When Zr10MoW (space group P-1) is calculated with HSE06 (remark: doubtful: it includes the strain energy of another functional's geometry), the formation energy from the elements is 0.1 eV/atom.
We ran rVV10 on CO2 (space group Pa-3) (at 4 GPa) and found that its m_e* is 0.77 m₀.
When AgBi2S3Cl (space group P2_1/m, monoclinic) (+1% equibiaxial strain in (001)) is calculated with PET-OMAD-S (machine-learned potential), the average volume per atom is 23 A^3/atom. As measured, unstrained AgBi2S3Cl (P21/m) has a volume of 23.39 Å³/atom (diffraction).
When Li2HgGeS2Se2 (space group Fmm2) (-1% biaxial strain in the (001) plane) is calculated with DSH, the calculated lowest direct band-gap energy E_dir is 2.747 eV.
When beta-GaS (space group P63/mmc) is calculated with HSE06+D3, the calculated energy gap is 2.5 eV. As measured, it has a band gap of 2.5 eV.
We ran r²SCAN on Sr3CoC3P2N (space group Pm, monoclinic) and found that its average volume per atom is 21 A^3/atom.
We ran DD-r²SCANH on Mn2GeSe4 (space group I-42m) and found that its net spin moment is 0.0 μ_B/atom.
We ran r²SCAN on NbRhCo4 (space group F-43m, cubic) (spin-parallel state) and found that its electronic density of states near the Fermi level (within about 0.2 eV) is 1.038 states/eV per atom, its spin polarisation of the electronic states near the Fermi level is -57.49 % and its largest local magnetic moment (spin contribution) is 1.851 μ_B.
We ran r²SCAN on CuO (space group Cmce) (+0.5% uniaxial strain along [100]) and found that its maximum first-shell bond length around oxygen is 1.965 Å and its average lateral strain is -0.267 %.
We ran LAK on Hf3Zr2N5 (space group C2/m, monoclinic) (in the unit cell of Hf3Nb2N5) and found that its calculated energy gap is 0.0 eV.
When SnGe13Si2 (space group P3m1, trigonal) is calculated with PBEsol, the formation energy from the elements is 0.0 eV/atom.
When HfPdCuIn (space group F-43m) is calculated with LAK, the average volume per atom is 18 A^3/atom.
When AgAu2Sn4 (space group R-3m, rhombohedral) is calculated with HSE06, the calculated energy gap is 0.0 eV.
We ran PBE0 on CdZn3O4 (space group P-4m2, tetragonal) (-2.25% biaxial (001) strain at constant perpendicular cell length) and found that its E_onset (α = 10 μm⁻¹) is 2.718 eV, its reflectance R at λ = 589 nm is 12.45 %, its refractive index at 589 nm is 2.090, its extinction coefficient k at 589 nm is 0.000, its refractive index at 193 nm is 1.842 and its extinction coefficient k at 193 nm is 0.371.
When rock-salt gallium nitride (-0.75% equibiaxial strain in (110)) is calculated with PET-OMat-S (machine-learned potential), the average volume per atom is 10 A^3/atom. Experimentally, unstrained GaN (P63mc) has a volume of 11.52 Å³/atom (diffraction).
We ran PBEsol+DMFT on CoRuP2 (space group P2_1/m, monoclinic) and found that its highest long-lived on-site d-electron moment in the paramagnetic (PM) phase is 0.073 μ_B, its max. instantaneous d moment is 1.426 μ_B and its quasiparticle mass enhancement is 1.181.
We ran DD-r²SCANH on C4H6N2Te2Ge (space group Pmmn) and found that its calculated energy gap is 5.3 eV.
We ran r²SCAN on Cs2WBr4I2 (space group I4/mmm, tetragonal) and found that its density is 4.997 g/cm^3, its mean nearest-neighbour distance is 2.889 Å, its cell length a is 7.906 Å, its c lattice constant is 10.88 Å and its mean W-site bond distance (CN = 6) is 2.608 Å.
When B2 uranium arsenide is calculated with PBEsol, the formation energy from the elements is -0.5 eV/atom. Experimentally, UAs (Fm-3m) has a formation enthalpy of -234.3 kJ/mol (298 K).
When a 2D sheet of americium oxybromide (+0.75% in-plane biaxial strain) is calculated with r²SCAN (remark: doubtful), the E_vac − E_F is 5.7 eV.
When molybdenum diphosphide (space group Cmc2_1, orthorhombic) (at 9 gigapascals) is calculated with PBEsol, the electronic density of states near the Fermi level (within about 0.2 eV) is 0.157 states/eV per atom.
When Ba4Pd (space group Fdd2, orthorhombic) is calculated with MACE-MPA-0 (machine-learned potential), the lowest Γ-point phonon frequency excluding acoustic modes (imaginary reported as negative) is 29.62 cm-1.
We ran HSE06 on Al4SnC2Se (space group P-6m2, hexagonal) and found that its electronic density of states near the Fermi level (within about 0.2 eV) is 0.100 states/eV per atom.
When TiCoSi (space group Pnma) (+1% uniaxial strain along [100]) is calculated with PBEsol, the reflectance R at λ = 589 nm is 56.90 %, the refractive index at 589 nm is 3.642, the extinction coefficient k at 589 nm is 3.500, the refractive index at 193 nm is 1.769 and the extinction coefficient k at 193 nm is 1.828.